Simulation summary

When InAu2Ce (Fm-3m) is measured, the volume is 22.28 Å³/atom (diffraction). When Heusler InAu2Ce is calculated with r2SCAN, the volume is 22.6 Å³ per atom.
In experiments on HfO2 (phase not stated), the smallest direct gap is 5.9 eV. When anatase HfO2 in #141 (no spin) is calculated with PBE, the calculated least direct gap is 4.65 eV.
We ran HSE06 on orthorhombic LiSbO3 in #52 and found that its calculated least direct gap is 4.28 eV.
As measured, GaO2H (Pnma) has a formation enthalpy of -705.1 kJ/mol (powder, from solubility measurements and heat-capacity entropy). We ran r2SCAN on beta-GaO2H and found that its formation energy is -1.70 eV per atom.
We ran HSE06 on rhombohedral Ba2PCl in #166 and found that its calculated band gap is 1.83 eV.
We ran r2SCAN on tetragonal CoLuC in #131 and found that its volume is 14.3 Å³ per atom.
When BeNi2F9 in P1 is calculated with r2SCAN+U, the volume is 10.6 Å³ per atom.
When cubic CO in #198 is calculated with r2SCAN+rVV10, the formation energy is -0.35 eV per atom.
When olivine-type LuNaSiO4 is calculated with HSE06, the calculated least direct gap is 6.14 eV, the density is 5.40 g/cm³ and the energy above competing phases is -28 meV/atom.
We ran r2SCAN on hexagonal Bi3Ca3Ba2O12 in #189 and found that its magnetic moment is 0.00 μB per atom.
When orthorhombic TiK2SiO5 in #36 is calculated with r2SCAN, the magnetic moment is 0.00 μB per atom.
We ran r2SCAN+rVV10 on triclinic WLuO4Cl in #2 and found that its shear modulus is 27 GPa and its Young's modulus is 70 GPa.
When orthorhombic PtRb2Te in #63 is calculated with HSE06, the calculated band gap is 1.41 eV.
When cubic AlCu4Ti in #216 is calculated with r2SCAN, the formation energy is -0.13 eV per atom.
We ran HSE06 on VSbO4 in P-421m and found that its calculated band gap is 2.23 eV.
When monoclinic CrRbICl2 in #7 is calculated with r2SCAN+U, the spin polarisation of a current along its best direction is 0.0 %, the largest altermagnetic splitting is 0.00 eV, the mean altermagnetic splitting is 0.000 eV and the lead of the best altermagnetic order over the best other is -2.0 meV per magnetic atom.
We ran HSEsol on CsNaGa2Te4 in C222 and found that its formation energy is -0.67 eV per atom.
When triclinic MoV2O8 in #1 is calculated with HSE06, the calculated band gap is 3.44 eV.
When tetragonal Rb3NbO8 in #121 is calculated with r2SCAN, the density is 3.95 g/cm³, the energy above competing phases is 78 meV/atom and the cohesive energy is 4.14 eV/atom.
We ran r2SCAN on Na2Ag2F9 in C2 and found that its calculated band gap is 0.92 eV.
We ran r2SCAN with spin-orbit coupling on tetragonal Sn3Li7Te3I7 in #123 and found that its spin splitting at the valence edge in r2SCAN is 0.000 meV, its Rashba coefficient of the valence edge in r2SCAN is 0.00 eV Å, its spin splitting at the conduction edge in r2SCAN is 0.000 meV, its Rashba coefficient of the conduction edge in r2SCAN is 0.00 eV Å and its valley splitting of the valence edge in r2SCAN is 0.000 meV.
We ran r2SCAN on tetragonal FeCa2N2 in #139 and found that its formation energy is -0.78 eV per atom.
Experimentally, BaMgC2O6 (norsethite) has a density of 3.84 g/cm³ (calculated from X-ray cell). We ran r2SCAN on rhombohedral BaMgC2O6 in #160 and found that its density is 3.55 g/cm³, its energy above competing phases is 54 meV/atom and its cohesive energy is 5.88 eV/atom.
When VO(AsO4) in Cc (element: Mg) is calculated with r2SCAN+U, the mean voltage of filling it with Mg is 2.62 V and the capacity on filling it with Mg is 233 mAh/g.